Computed values

MgCd5S2Te4 (space group #156), at a pressure of 6 GPa by r2SCAN → volume per atom 28.3 A^3/atom
La3YBi4 (space group Cmmm) by vdW-DF-cx → volume per atom 34.3 A^3/atom
Sb2AlNAs2 (space group #156) by r2SCAN → volume per atom 24.2 A^3/atom
ZrPdNiSi2 (space group I-4m2) by HISS → volume per atom 14.5 A^3/atom
Cs2KRbAu4Se4 (space group #44) by MACE-MPA-0 (machine-learned potential) (remark: doubtful: it relaxed to a cell whose proportions differ from the given one's by over 8%) → volume per atom 37.9 A^3/atom
Ga2Al3N5 (space group I4/mmm), at 2 GPa by LAK → volume per atom 8.7 A^3/atom
Pb3Zn2Se5 (space group #160) by r²SCAN+rVV10 → volume per atom 27.1 A^3/atom
CsK2RbAu2P2 (space group #6), -1% biaxial strain parallel to (001) by PBEsol → volume per atom 29.6 A^3/atom
Pd2PtSn (space group #123) by LAK → volume per atom 17.2 A^3/atom
AgBGeO4 (space group #82) by PET-OMAD-S (machine-learned potential) → volume per atom 11.5 A^3/atom
VP2 (space group P6/mmm) by SCAN → volume per atom 13.0 A^3/atom
Ca2SnO4 (space group Pbam) by PBEsol → volume per atom 12.9 A^3/atom [measured: volume = 13.02 Å³/atom (diffraction)]
RbK3Zn2Se4 (space group #8) by HSE06 → volume per atom 30.7 A^3/atom
C49 HfSi2 (space group #63) by r²SCAN+rVV10+SOC → volume per atom 16.0 A^3/atom [measured: volume = 16.23 Å³/atom (diffraction)]
MgCd3Te4 (space group #115) by PBEsol → volume per atom 34.0 A^3/atom
AgIn2Ga3S4Se4 (space group #3) by HSE06 → volume per atom 25.3 A^3/atom
TiSi5Mo2Ru4 (space group #139) by r²SCAN+SOC → volume per atom 13.1 A^3/atom
Ag4O3 (space group #141) by PBEsol → volume per atom 15.8 A^3/atom
InGa2BP4 (space group R3m) by r2SCAN → volume per atom 19.4 A^3/atom
LiYSTe (space group #156) by HISS → volume per atom 26.5 A^3/atom
Cu3Al3SeS5 (space group #157) by B3LYP+SOC → volume per atom 20.2 A^3/atom
wurtzite CdS by PBEsol → volume per atom 24.7 A^3/atom [measured: volume = 25.12 Å³/atom (diffraction)]
In2Al2N3P (space group #8) by AM05 → volume per atom 15.1 A^3/atom
K3ZnF6 (space group P-1), -1.5% biaxial strain in the (001) plane by PBEsol → volume per atom 16.2 A^3/atom
In4AlPSb4 (space group #119) by PET-OMAD-S (machine-learned potential) → volume per atom 31.5 A^3/atom
Al3InSe8 (space group #8) by PET-OMat-S+D3(BJ) (machine-learned potential) → volume per atom 22.9 A^3/atom
Mg4RhAu (space group #123) by PBEsol → volume per atom 17.6 A^3/atom
NbMoGe2Si2 (space group #38) by rev-vdW-DF2 → volume per atom 15.3 A^3/atom
Pb3Sn2S3Se2 (space group #160), at a pressure of 2 GPa by optB88-vdW → volume per atom 27.1 A^3/atom
NiSe2 (space group #164), -1.2% biaxial strain parallel to (0001) by HSE06+D3(BJ) → volume per atom 16.6 A^3/atom [measured: unstrained NiSe2 (Pa-3): volume = 17.65 Å³/atom (diffraction)]
macedonite (PbTiO3) by LAK → volume per atom 13.9 A^3/atom [measured: volume = 12.63 Å³/atom (diffraction)]
InNbO4 (space group P2/c), at 4 GPa by PBEsol → volume per atom 11.8 A^3/atom [measured: InNbO4 (P2/c) at ambient pressure: volume = 11.96 Å³/atom (diffraction)]